DFT results

Crystal & Space group & System & Method & Remark & Calculated energy gap [eV] & experiment \\
\hline
TeSe$_3$O$_{12}$ & P$\bar{1}$, no. 2 & - & HSE06@PBE & - & 1.8 & - \\
Ag5AuInSn & I212121 & - & DFT-PBEsol & - & 0.0 & - \\
(100) Ge$_2$Si surface & Pmn2$_1$, no. 31 & 4.0 Å film, hydrogen-capped & hybrid DFT (HSE06) & - & 2.9 & - \\
GeSe$_2$ & I$\bar{4}$2d, no. 122 & - & DFT (LDA) & - & 1.5 & GeSe2 (P21/c): band gap 2.74 eV (at an unstated temperature) \\
TiNbO$_4$ (titanium niobium oxide) & Cmmm, no. 65 & (100) slab, 10.0 Å film & DFT-PBE & - & 0.0 & - \\
Sr2TiNbO6 & Fm-3m & - & DFT-PBEsol & - & 0.0 & - \\
(100) GaPO$_4$ surface & I$\bar{4}$, no. 82 & 7.5 Å film & HSE06@PBE & - & 4.8 & bulk GaPO4 (P3121): band gap 7.1 eV \\
Ta$_2$NbC$_3$ (tantalum niobium carbide) & Immm, no. 71 & (001) slab, 18.9 Å film & DFT (r2SCAN) & - & 0.0 & - \\
SnBiSbTe$_4$ & R3m, no. 160 & two-dimensional structure, 2 layers & HSEsol & - & 0.7 & - \\
Si4GeC2Sn & Pm & - & DFT-PBEsol & - & 0.0 & - \\
Sn2GeC3N8 & Pm & - & PBE0@PBE & - & 2.5 & - \\
Sc2Se2Te & R-3m & - & hybrid DFT (HSE06) & - & 1.8 & - \\
TiS (titanium sulfide) & P$\bar{6}$m2, no. 187 & (11$\bar{2}$0) slab, 6.5 Å film & DFT-PBE & doubtful: the gap is so narrow that the bands may be crossed or inverted & 0.0 & - \\
TiMoC & I-4m2 & (100) surface, 4.3 Å film & DFT-PBE & - & 0.0 & - \\
Zr$_3$Si$_3$N$_8$ & R3, no. 146 & - & hybrid DFT (HSE06) & - & 3.7 & - \\
Y$_2$Sc$_3$AlN$_6$ (yttrium scandium aluminum nitride) & C2/m, no. 12 & (010) slab, 4.9 Å film & DFT-PBE & - & 0.0 & - \\